Calculated properties

When rhombohedral CrLaH$_6$ [R$\bar{3}$m] is calculated with LDA, the largest spin moment on one atom is 2.457 μB.

When orthorhombic FeMgLiO$_3$ [Imm2] (under uniaxial strain of +1.5% in the [001] direction, other dimensions fixed) is calculated with r²SCAN, the largest spin moment on one atom is 4.042 μB, the energy relative to the unstrained cell is 1.390 meV/atom and the uniaxial stress, positive in tension is 3.888 GPa.

We ran HSE on tetragonal Zn$_2$BeMnS$_4$ [I$\bar{4}$2m] (same cell size and shape as MgBeZn$_2$S$_4$) and found that its largest spin moment on one atom is 4.462 μB and its median energy of the optical transitions is 8.053 eV.

We ran HSE on cubic perovskite TlNiF3 [Pm-3m] (-2% biaxial strain in the (110) plane) (remark: doubtful: the result may have an error that comes from the set-up or the analysis) and found that its largest spin moment on one atom is 1.792 μB.

When trigonal barium nickel niobate [P$\bar{3}$m1] is calculated with GGA-PBEsol, the largest spin moment on one atom is 1.559 μB. Experimentally, it has an ordered moment of 1.81 μB (for Ni, 2 K, neutron powder diffraction).

When monoclinic RuY$_2$LiO$_6$ [C2/m] (at 10 GPa) is calculated with GGA-PBEsol, the largest spin moment on one atom is 1.886 μB.

We ran MGGAC on Cs4CrTe4 [I-42m] and found that its largest spin moment on one atom is 2.628 μB.

When MgMnSe2 [P-4m2] is calculated with LDA (VWN), the largest spin moment on one atom is 4.196 μB.